DFT results

| Formula | Space group | System | Functional | Remark | Result | lab value |
|---|---|---|---|---|---|---|
| LuYAl2O6 | P4/mmm | - | r2SCAN | - | average electron effective mass 0.48 m₀ | - |
| TaMo2Co8Ni | Pmm2, no. 25 | - | PBEsol | - | magnetization M 0.0 μ_B/atom | - |
| C11b Cr2Al | I4/mmm | - | optB88-vdW | doubtful: it includes the strain energy of another functional's geometry | heat of formation -0.1 eV/atom | formation enthalpy -32.7 kJ/mol (C11) |
| WC | Fm-3m, no. 225 | - | PET-MAD-S 1.6 (machine-learned potential) | - | bulk modulus B 337 GPa | WC (WC-type (Bh), P-6m2): bulk modulus 384 GPa (given as compressive modulus) |
| NiRu2Co | P-6m2, no. 187 | - | MACE-MPA-0 (machine-learned potential) | - | elastic stiffness constant C44 114.0 GPa; Hill-averaged Poisson ratio 0.288; aggregate compressional wave velocity VP 6.265 km/s; aggregate shear-wave velocity VS 3.419 km/s; Debye temperature from elastic wave velocities 489.0 K | - |
| KTlAl2H8 | Cmmm, no. 65 | - | PBEsol | - | V/N 11 Å³/atom | - |
| HfTiNbN3 | Cmmm, no. 65 | - | MACE-MPA-0 (machine-learned potential) | - | heat of formation -1.5 eV/atom | - |
| SiGe | Ama2, no. 40 | - | PBEsol | - | V/N 21 Å³/atom | - |
| Pb2FeTaO6 | Fm-3m | +3% uniaxial strain along [111] | r2SCAN0 | not the ground state | magnetization M 0.5 μ_B/atom | - |
| SrCaTiSnO6 | Pmmm | at 2.5 GPa | PBE | - | hole eff. mass (directional harmonic avg.) 1.143 m₀ | - |
| Pb2ZrGeN4 | Cm, no. 8 | at a pressure of 15 GPa | PBEsol | - | theoretical band gap Eg 1.5 eV | - |
| Fe2PtPd | P4/mmm, no. 123 | -3% biaxial strain in (100), no Poisson relaxation | r2SCAN | - | mean density of states in a window of roughly ±0.2 eV centred on EF 0.526 states/eV per atom; mean carrier speed at the Fermi energy 4.926 10⁵ m/s; spin polarization near the Fermi level -50.40 %; maximum spin magnetic moment on a single atom 3.080 μB | - |
| NaBiS2 | R-3m, no. 166 | - | GW (G₀W₀@PBE) | - | theoretical band gap Eg 2.1 eV | NaBiS2 (alloy, Fm-3m): band gap 1.4 eV (nanostructure, optical absorption) |
| NbW2C3 | P-62m, no. 189 | at a pressure of 10 GPa | PET-OMat-S (machine-learned potential) | - | V/N 11 Å³/atom | - |
| rock-salt YS | Fm-3m, no. 225 | - | PBEsol | - | mean density of states in a window of roughly ±0.2 eV centred on EF 0.437 states/eV per atom; mean carrier speed at the Fermi energy 9.025 10⁵ m/s; ħω_p (directional average) 6.965 eV; direction-averaged ρλ 9.719 10⁻¹⁶ Ω m² | - |
| Al4PAs3 | Cm, no. 8 | - | PBEsol | - | V/N 22 Å³/atom | - |